First-principles data

Crystal	Symmetry	Case	Functional	Remark	Result	measured
wurtz-stannite CdAg2SiS4	-	+2.4% biaxial strain parallel to (010)	DD-PBE0	-	theoretical smallest direct gap 2.293 eV	unstrained CdAg2SiS4 (Pmn21): band gap = 2.56 eV (powder, diffuse reflectance)
tetragonal SnNiAg	P42/mmc	-	DFT-HSE06	-	mean atomic volume 18.2 Å3/atom	-
trigonal Ti3Se5S	P31m	-	DFT (LDA)	-	theoretical band-gap energy 0.00 eV	-
tetragonal Na2BrF	P4/mmm	-	PBEsol+D3(BJ)	doubtful: the cell and its end members may not have kept one structure	energy of mixing ΔE_mix (reference states: NaF and NaBr, both in space group Fm-3m) 221.2 meV per atom	-
cubic cadmium peroxide	Pa-3	fixed MgO2 cell	DD-r2SCANH	-	theoretical smallest direct gap 4.968 eV	-
rhombohedral NiFe2Pt	R-3m	-	DFT-PBEsol	-	formation enthalpy 0.02 eV per atom	-
DyYV2O8	I-4m2	-	PBEsol+U	-	magnetization M 0.42 μB/atom	-
W2N	P63/mmc	+0.8% biaxial strain in the (0001) plane	DFT-HSE06	-	electronic DOS in a window of about ±0.2 eV centered on the Fermi energy 0.424 states/eV per atom; ΔE vs. the undeformed cell 4.055 meV per atom; ⟨σ∥⟩ (tension positive) 6.513 GPa	-
Pt2SSe	P-4m2	-	SG4	-	mean atomic volume 19.7 Å3/atom	-
orthorhombic NiNb4	Fmmm	under 12 GPa	DFT-r2SCAN	-	largest Ni–ligand distance in the first coordination shell 2.850 Å; dilatation ΔV/V -5.717 %	-
rhombohedral Lu4Ba3O9	R32	+1% biaxial strain parallel to (0001)	DFT-PBEsol	-	ΔE vs. the undeformed cell 2.603 meV per atom; ⟨σ∥⟩ (tension positive) 2.567 GPa	-
monoclinic PtRh2Cr	C2/m	-	DFT-r2SCAN	-	magnetization M 0.50 μB/atom	-
cubic SnTi3C	Pm-3m	-	DFT-PBEsol	-	min. optical phonon freq. at Γ (imag. as negative) 170.1 1/cm	-
tetragonal silver indium ditelluride	I-42d	-	PET-OMat-S (machine-learned potential)	-	formation enthalpy -0.30 eV per atom	formation enthalpy = -0.298 eV per atom (at 298 K, by electromotive force measurements)
tetragonal Ag2IrHf	P4/mmm	-	vdW-DF3-opt2	-	electronic DOS in a window of about ±0.2 eV centered on the Fermi energy 0.771 states/eV per atom; mean Fermi velocity ⟨vF⟩ 3.542 10⁵ m/s	-
orthorhombic TiGeSi2O8	Immm	+1.6% biaxial strain parallel to (001)	DFT-PBEsol	without LO-TO splitting	maximum zone-center phonon frequency (no LO-TO splitting) 864 1/cm	-
tetragonal aluminium thiophosphate	I-4	+0.5% biaxial strain parallel to (001)	rSCAN	-	ΔE vs. the undeformed cell 0.054 meV per atom; ⟨σ∥⟩ (tension positive) 0.112 GPa	-
trigonal ZrTa2Si3C6	P3m1	-	HSE12s	-	mean atomic volume 12.5 Å3/atom	-
monoclinic ReMoTiS6	Cm	under 1.5 GPa	r2SCAN+D3(BJ)	-	theoretical band-gap energy 0.00 eV	-
tetragonal Ni4W	I4/m	-	OFR2	-	mean atomic volume 11.3 Å3/atom	volume = 11.67 Å³/atom (diffraction)
rutile-type tungsten(IV) oxide	-	-	DFT-r2SCAN	-	mean atomic volume 11.0 Å3/atom	WO2 (P21/c): volume = 11.09 Å³/atom (diffraction)
tetragonal SnAlSe2	I4/mcm	-	MACE-MPA-0 (machine-learned potential)	-	B0 33 GPa	-
tetragonal AgPtLa2	P4/mmm	-	DFT-PBEsol	-	B0 73 GPa	-
tetragonal WTiSi	I4mm	-	vdW-DF2	-	electronic DOS in a window of about ±0.2 eV centered on the Fermi energy 0.513 states/eV per atom; mean Fermi velocity ⟨vF⟩ 3.288 10⁵ m/s	-